crystal  space group  case  functional  remark  top zone-centre optical mode [1/cm]  measured
BaHgAsH  P4/nmm  -  r2SCAN  without LO-TO splitting  772  -
D022 TaNi3  I4/mmm  +1.2% biaxial strain in the (100) plane  PET-OMat-S (machine-learned potential)  without LO-TO splitting  242  -
WPtCu  P4/nmm  -2% (110) biaxial strain  MACE-MPA-0 (machine-learned potential)  without LO-TO splitting  221  -
YLaCu  Cmcm  -  PBEsol  without LO-TO splitting  142  -
Pt4Rh6LiAu  I4/mmm  -  MACE-MPA-0 (machine-learned potential)  without LO-TO splitting  334  -
CsAcF4  P4/mmm  -  PBEsol  without LO-TO splitting  349  -
CaCdGe  P4/nmm  constrained to the CaMgGe lattice  PBEsol  without LO-TO splitting  185  -
Ca2SnO4  Imma  -  PBEsol  without LO-TO splitting  591  -
Sc2CS  R3m  -1% (0001) biaxial strain  PBEsol  without LO-TO splitting  551  -
BaZnIn3  I-4m2  -  HSE06  without LO-TO splitting  153  -
ordered Mg0.5Cd0.5Te  P-4m2  +3% (001) biaxial strain  r2SCAN  without LO-TO splitting  241  -
CsVTe3  C2221  constrained to the CsVSe3 lattice  PBEsol  without LO-TO splitting  338  -
scheelite-type calcium molybdate  -  (110) in-plane biaxial strain of +1%, no out-of-plane cell relaxation  r2SCAN  without LO-TO splitting  890  unstrained CaMoO4 (I41/a): highest zone-centre phonon = 877 cm⁻¹ (Raman spectroscopy)
germanium monoxide  Imm2  at a pressure of 1 GPa  optPBE-vdW  without LO-TO splitting  573  -
Ta2In  I4/mmm  -  PET-OMat-S (machine-learned potential)  without LO-TO splitting  185  -
Co2MnIn  Fm-3m  -  PBEsol  without LO-TO splitting  249  -